At the DFT-HSE06 level, YHfNbO6 in P-31c (with the lattice vectors of LaHfNbO6) shows a calculated smallest direct gap of 5.081 eV.
At the PET-MAD-S 1.6 (machine-learned potential) level, InSnBi in Cm shows a volume of 28.4 Å³/atom.
According to DSH, LuFCl2 in C2/c has a calculated smallest direct gap of 8.030 eV.
At the Hartree-Fock+SOC level, Hg2Mg2STe2Se in Amm2 shows a calculated smallest direct gap of 6.360 eV.
At the r2SCAN+D3(BJ) level, skippenite (Bi2Se2Te) ((0001)-plane biaxial strain: +0.75%) shows a strain normal to the (0001) plane of -0.842 %.
At the PBEsol+DMFT level, Ni2Te in Cmcm (+1.5% biaxial strain in the (010) plane) shows a largest lasting moment of a d shell in the paramagnet of 0.172 μB, a largest instantaneous moment of a d shell of 1.013 μB and a mass enhancement of the quasiparticles of 1.594.
In the lab, Ni2Si (P63/mmc) shows a volume of 10.51 Å³/atom (diffraction). At the DFT (LDA) level, Ni2Si in Fm-3m shows a volume of 11.8 Å³/atom.
At the DFT-r2SCAN level, La2InGe in P4/mmm shows a volume of 28.3 Å³/atom.
At the DFT-HSE06 level, BeHg2O3 in Imm2 shows a calculated band gap of 0.49 eV.
According to DFT-HSE06, Ti2AuH2 in I4/mmm has a lowest optical phonon at the zone centre (negative if imaginary) of 127.7 cm⁻¹.
In the lab, unstrained Ta2C (hexagonal L'3 type, P63/mmc) shows a band gap of 0 eV (a metal, no gap). At the DFT-HSE06 level, Ta2C in R-3m (with the lattice vectors of Hf2C) shows a calculated band gap of 0.00 eV.
At the DFT-PBEsol level, CaZnSbH in R-3m (remark: without LO-TO splitting) shows a highest zone-center phonon frequency of 1307 cm-1.
At the MACE-MPA-0 (machine-learned potential) level, Lu2SiGeS2 in P-4m2 shows a volume of 18.9 Å³/atom.
According to DFT-r2SCAN, Zr2ScAl9 in P-3m1 has a calculated band gap of 0.00 eV.
According to DFT-PBEsol, Ti4Nb3 in R-3m (remark: without LO-TO splitting) has a highest zone-center phonon frequency of 264 cm-1.
According to DFT-r2SCAN, CaLaAuIn in F-43m has a density of states within about 0.2 eV of the Fermi level of 0.574 states/eV per atom, a mean Fermi velocity of 5.405 10⁵ m/s, a Drude plasma energy (mean over directions) of 4.659 eV and a resistivity times mean free path, ρλ (mean over directions) of 13.87 10⁻¹⁶ Ω m².
According to DFT-r2SCAN, Mo3TiC2Sn2 in P3m1 has a phonon-limited resistivity at 300 K of 38.3 μΩ cm.
At the HSE12s level, CaLaRu2Sn2 in P4mm ((001)-plane biaxial strain: +3%) (remark: without LO-TO splitting) shows a highest zone-center phonon frequency of 200 cm-1.
At the PET-OMAD-S+D3(BJ) (machine-learned potential) level, Cd3Se2Te in C222 shows a volume of 29.1 Å³/atom.
Measurements on unstrained ZrSe3 (P21/m) find a volume of 23.74 Å³/atom (diffraction). According to rVV10, ZrSe3 in P21/m (-3% biaxial strain in the (001) plane) has a volume of 23.7 Å³/atom.
According to WC, RbIrS2 in R-3m has a formation energy of -0.75 eV/atom.
According to r2SCAN+rVV10, W3SnSe4Te4 in Pmm2 has a volume of 25.2 Å³/atom.
At the rMS-RPBEl level, NbRhPtAg in I-4m2 shows a volume of 15.5 Å³/atom.
According to rev-vdW-DF2, ZrIrCuIn in F-43m has a density of states within about 0.2 eV of the Fermi level of 0.710 states/eV per atom and a mean Fermi velocity of 3.734 10⁵ m/s.
At the DFT-HSE06 level, Hg2Zn3S5 in R3m (+1% uniaxial strain along [11-20]) shows a calculated band gap of 1.56 eV.
At the revPBE0+SOC level, Sn7STe6 in R-3m (with the lattice vectors of Pb7STe6) shows a calculated smallest direct gap of 0.727 eV.
According to DFT-HSE06, Ta3W2Ru in P4/mmm has a lowest optical phonon at the zone centre (negative if imaginary) of 78.56 cm⁻¹.
At the TASK level, AgAcPb2Se4 in I4/mmm (on the lattice of NaAcPb2Se4) shows a calculated band gap of 1.64 eV.
At the DFT-PBEsol level, NbW2Ir3 in P4/mmm shows a formation energy of -0.38 eV/atom.
According to SOGGA, RbKCl2 in Fm-3m has a lowest optical phonon at the zone centre (negative if imaginary) of 95.71 cm⁻¹, a mean electronic relative permittivity of 2.733, a long-wavelength refractive index (mean over directions) of 1.653 and a birefringence (extraordinary less ordinary index) of 0.000.
According to vdW-DF3-opt1, Ti2AgAl3 in Cmmm has a volume of 15.9 Å³/atom.
According to HSE12s, Mg3SnTe4 in P4/mmm has a lowest optical phonon at the zone centre (negative if imaginary) of 40.14 cm⁻¹.